First-principles data

Q: What does r2SCAN give for Rb2RhO2 (C2/m, #12)?
A: The volume per atom is 22.4 Å3/atom.

Task: estimate the r2SCAN result for SnMoN2S (P3m1, #156).
Answer: volume per atom 15.6 Å3/atom

Task: estimate the r2SCAN result for Tl2MgPdF6 (I4/mmm, #139).
Answer: volume per atom 15.6 Å3/atom

Q: What does r2SCAN give for ScNb5Mn6Ga (R3m, #160)?
A: The volume per atom is 15.8 Å3/atom.

Q: What does PBE give for B2 TiOs (Pm-3m)?
A: The volume per atom is 14.8 Å3/atom.
Experiment gives it a volume of 14.61 Å³/atom (diffraction).

Q: What does r2SCAN give for HfNi4Au (F-43m)?
A: The volume per atom is 12.8 Å3/atom.

Q: What does r2SCAN+U give for KMnVO4 (P-3, #147)?
A: The volume per atom is 16.2 Å3/atom.
As measured, KMnVO4 (P21/c) has a volume of 14.10 Å³/atom (293 K, diffraction).

Task: estimate the r2SCAN result for WO3 (tungstic oxide) (I4/mcm, #140).
Answer: volume per atom 13.3 Å3/atom
Measurements on WO3 (P21/c) find a volume of 13.22 Å³/atom (diffraction).

Q: What does r2SCAN+rVV10 give for CrCl3 (chromium trichloride) (C2/m, #12)?
A: The volume per atom is 22.2 Å3/atom.
As measured, CrCl3 (P3212) has a volume of 22.60 Å³/atom (diffraction).

Task: estimate the r2SCAN result for ScZnAl (P4122).
Answer: volume per atom 17.2 Å3/atom

Task: estimate the r2SCAN result for indium(II) telluride-I.
Answer: volume per atom 33.3 Å3/atom
Experiment gives InTe (Fm-3m) a volume of 29.22 Å³/atom (diffraction).

Q: What does r2SCAN+U give for CuCr3O6 (R3)?
A: The volume per atom is 9.6 Å3/atom.

Task: estimate the r2SCAN result for Li2ZnB2O5 (P1, #1).
Answer: volume per atom 9.7 Å3/atom

Task: estimate the r2SCAN+rVV10 result for CaGa2Te2Br2 (P3m1, #156) (spin polarisation off).
Answer: volume per atom 31.2 Å3/atom

Q: What does r2SCAN give for Cs2Sn2S3 (I-4, #82)?
A: The volume per atom is 39.3 Å3/atom.

Q: What does PBE give for PbS (lead sulphide) (P6_3/mmc, #194)?
A: The volume per atom is 33.0 Å3/atom.
In the lab, PbS (Fm-3m) shows a volume of 25.86 Å³/atom (120 K, diffraction).

Task: estimate the r2SCAN result for Ti2MoB2 (P4/mbm, #127).
Answer: volume per atom 11.4 Å3/atom

Task: estimate the PBE result for CoCrO3 (R-3).
Answer: volume per atom 9.2 Å3/atom

Q: What does PBE give for GdSeF (P4/nmm, #129)?
A: The volume per atom is 18.6 Å3/atom.

Q: What does r2SCAN+rVV10 give for Eu2H3S3Cl (Pm)?
A: The volume per atom is 20.6 Å3/atom.

Q: What does r2SCAN+U give for FeRhO3 (R3c, #161)?
A: The volume per atom is 10.4 Å3/atom.

Q: What does PBE give for Hg2SiTe4 (I41/a)?
A: The volume per atom is 87.2 Å3/atom.

Q: What does r2SCAN give for Rb2TiO3 (Cmcm)?
A: The volume per atom is 17.4 Å3/atom.

Task: estimate the HSE06 result for Al3MoO6 (R-3, #148).
Answer: volume per atom 9.1 Å3/atom